* Cu2CdIn2S5 (Cm, #8), temperature: 300: r2SCAN lattice thermal conductivity along c at 300 K by the Boltzmann equation in r2SCAN 5.50 W/(m K)
* ordered Mg0.75Zn0.25Se (I-42m, #121), temperature: 300, grain: 20: r2SCAN lattice thermal conductivity along c at 300 K by the Boltzmann equation in r2SCAN 14.52 W/(m K)
* ZnSnN2 (P3m1, #156), temperature: 300: r2SCAN lattice thermal conductivity along c at 300 K by the Boltzmann equation in r2SCAN 8.18 W/(m K), rise in the lattice thermal conductivity in r2SCAN at 300 K with one isotope of each element 1.5 %
* SrSn3Te4 (R-3m), temperature: 300: r2SCAN+rVV10 lattice thermal conductivity along c at 300 K by the Boltzmann equation in r2SCAN 0.86 W/(m K)
* α-Si3N4, temperature: 300, grain: 1: r2SCAN lattice thermal conductivity along c at 300 K by the Boltzmann equation in r2SCAN 183.31 W/(m K); vs measured: thermal conductivity 59 W/(m K) (300 K)
* Na3CuO2 (Ibam), temperature: 300: r2SCAN lattice thermal conductivity along c at 300 K by the Boltzmann equation in r2SCAN 3.71 W/(m K)
* zinc-blende MgTe, temperature: 300: r2SCAN+rVV10 lattice thermal conductivity along c at 300 K by the Boltzmann equation in r2SCAN 15.23 W/(m K)
* ordered InAs0.25P0.75 (I-42m, #121), temperature: 300: r2SCAN+rVV10 lattice thermal conductivity along c at 300 K by the Boltzmann equation in r2SCAN 39.28 W/(m K), rise in the lattice thermal conductivity in r2SCAN with dispersion forces at 300 K with one isotope of each element 0.41 %
* Ba3MgTa2O9 (P63/mmc, #194), temperature: 300: r2SCAN lattice thermal conductivity along c at 300 K by the Boltzmann equation in r2SCAN 3.19 W/(m K)
* RbLiZnTe2 (I-4m2, #119), temperature: 300: r2SCAN+rVV10 lattice thermal conductivity along c at 300 K by the Boltzmann equation in r2SCAN 0.96 W/(m K)
* ordered ZnSe0.75S0.25 (P-43m, #215), temperature: 300, grain: 20: r2SCAN+rVV10 lattice thermal conductivity along c at 300 K by the Boltzmann equation in r2SCAN 17.98 W/(m K)
* AlSiCN (Pmn21, #31), temperature: 300: r2SCAN lattice thermal conductivity along c at 300 K by the Boltzmann equation in r2SCAN 234.45 W/(m K)
* SrZn2O3 (Cmc21, #36), temperature: 300: r2SCAN lattice thermal conductivity along c at 300 K by the Boltzmann equation in r2SCAN 5.21 W/(m K)